Calculated properties

When tetragonal B<sub>2</sub>Ta<sub>2</sub>V (space group P4/mbm) is calculated with PET-OMAD-S (machine-learned potential), the Hill-averaged shear modulus G<sub>H</sub> is 172.1 GPa, the E<sub>Hill</sub> is 420.2 GPa, the second-order elastic constant C<sub>11</sub> is 474.3 GPa, the second-order elastic constant C<sub>12</sub> is 132.8 GPa, the second-order elastic constant C<sub>13</sub> is 152.5 GPa and the second-order elastic constant C<sub>33</sub> is 435.1 GPa.
We ran r2SCAN meta-GGA on cubic AuMgPdZn (space group F-43m) and found that its volume is 16 Å3/atom.
We ran r2SCAN+SOC on MoSi2-type Ti2Pd (space group I4/mmm) (-0.75% uniaxial strain along [100]) and found that its calculated band gap is 0.0 eV.
We ran PET-MAD-S 1.6 (machine-learned potential) on trigonal Ag<sub>2</sub>At<sub>6</sub>AuLi<sub>3</sub> (space group P31m) and found that its Hill-averaged shear modulus G<sub>H</sub> is 2.22 GPa, its E<sub>Hill</sub> is 6.40 GPa, its maximum zone-centre phonon frequency ω<sub>max</sub> of the modelled cell is 264.9 cm⁻¹, its mixing energy relative to LiAgAt<sub>2</sub> and LiAuAt<sub>2</sub> in the P3m1 structure is -0.931 meV per atom, its isotropic Poisson ratio (VRH) is 0.444 and its longitudinal sound velocity v<sub>l</sub> (polycrystalline) is 1.882 km s⁻¹.
We ran r2SCAN+SOC on MoAu2Cu (space group P4/mmm) and found that its DOS near E<sub>F</sub> (about ±0.2 eV) is 0.634 states/eV per atom.
When monoclinic GaSiY<sub>2</sub> (space group Pm) is calculated with r2SCAN meta-GGA, the density ρ is 5.016 g/cm^3, the average distance from each atom to its closest neighbor is 2.777 Å, the mean bond length at the Ga site for 2-fold coordination is 2.546 Å and the mean bond length at the Si site for 2-fold coordination is 2.546 Å.
When trigonal Au<sub>2</sub>BaIn<sub>2</sub>Mg (space group P-3m1) is calculated with HSEsol, the second-order elastic constant C<sub>33</sub> is 80.51 GPa, the second-order elastic constant C<sub>44</sub> is 18.40 GPa, the isotropic Poisson ratio (VRH) is 0.356, the longitudinal sound velocity v<sub>l</sub> (polycrystalline) is 3.118 km s⁻¹, the polycrystalline shear wave velocity is 1.476 km s⁻¹ and the Debye temperature derived from elastic moduli is 168.5 K.
When monoclinic CdK<sub>2</sub>STe<sub>2</sub>Zn (space group Cm) is calculated with TASK, the electron effective mass m* is 0.41 mₑ.
When trigonal AuGa<sub>3</sub>Sc<sub>2</sub> (space group P3m1) is calculated with r2SCAN meta-GGA, the density ρ is 7.508 g/cm^3, the average distance from each atom to its closest neighbor is 2.661 Å, the a is 4.324 Å, the unit-cell edge length c is 6.775 Å and the mean bond length between the Au site and its 10 nearest neighbours is 2.839 Å.
When monoclinic AlIn<sub>4</sub>P<sub>2</sub>Sb<sub>3</sub> (space group Cm) ((001) biaxial strain, ε = -0.5%) is calculated with DFT (PBEsol), the lowest Γ-point phonon frequency excluding acoustic modes (imaginary reported as negative) is 36.52 cm⁻¹.
We ran HSE06+D3(BJ) on triclinic Au<sub>4</sub>BrCl<sub>3</sub>Se<sub>4</sub> (space group P1) and found that its electron effective mass m* is 0.31 mₑ.
We ran PBEsol+U on rhombohedral O<sub>3</sub>ScV (space group R3c) and found that its largest single-site spin moment (m<sub>max</sub>) is 1.887 μ_B.
We ran DFT (PBEsol) on tetragonal I<sub>6</sub>PoRb<sub>2</sub> (space group I4/m) and found that its lowest Γ-point phonon frequency excluding acoustic modes (imaginary reported as negative) is 18.91 cm⁻¹, its mean high-frequency relative permittivity is 5.572 and its long-wavelength index of refraction (isotropic average) is 2.361.
We ran AM05 on cubic CoFeSiV (space group F-43m) and found that its DOS near E<sub>F</sub> (about ±0.2 eV) is 0.595 states/eV per atom, its ⟨v<sub>F</sub>⟩ is 1.890 10⁵ m/s, its spin polarization P close to the Fermi level is 81.74 % and its largest single-site spin moment (m<sub>max</sub>) is 1.038 μ_B.
We ran EV93 on tetragonal Ag<sub>4</sub>Br<sub>5</sub>Na (space group I4/mmm) and found that its mean high-frequency relative permittivity is 4.549, its long-wavelength index of refraction (isotropic average) is 2.133 and its double refraction (n<sub>e</sub> − n<sub>o</sub>) is -0.026.
When orthorhombic KNbO<sub>3</sub> (space group Amm2) is calculated with DFT (PBEsol), the volume is 13 Å3/atom. In the lab, it shows a volume of 12.94 Å³/atom (diffraction).
When monoclinic K<sub>2</sub>Li<sub>2</sub>Se<sub>4</sub>Zr (space group C2/m) is calculated with PET-OMat-S (machine-learned potential) (remark: without LO-TO splitting), the highest-frequency Γ mode without LO–TO splitting is 406 cm⁻¹.
When SnGeO4 (space group I-4m2) (+2% biaxial strain in the (001) plane) is calculated with GLLB-SC, the calculated band gap is 3.3 eV.
We ran r2SCAN meta-GGA on trigonal Ag<sub>2</sub>LaSb<sub>2</sub>Zr (space group P-3m1) and found that its formation energy from the elements is -0.5 eV/atom.
When La2PtSe (space group R-3m) is calculated with r2SCAN meta-GGA (remark: doubtful), the ⟨v<sub>F</sub>⟩ is 2.742 10⁵ m/s.
When tetragonal GaInN<sub>2</sub> (space group P-4m2) (under 15 GPa) is calculated with r2SCAN meta-GGA, the volumetric change is -7.427 %.
We ran r2SCAN meta-GGA on Zn3Y6Al2In (space group Immm) and found that its lowest Γ-point phonon frequency excluding acoustic modes (imaginary reported as negative) is 47.09 cm⁻¹.
We ran BEEF-vdW on rhombohedral Cd<sub>2</sub>Hg<sub>2</sub>MgS<sub>5</sub> (space group R3m) and found that its volume is 26 Å3/atom.
We ran WC on 2H-CuAlO2 (space group P63/mmc) (-3.6% biaxial strain in the (11-20) plane) and found that its strain energy E<sub>s</sub> is 42.78 meV per atom and its mean in-plane normal stress in the tension-positive convention is -20.07 GPa.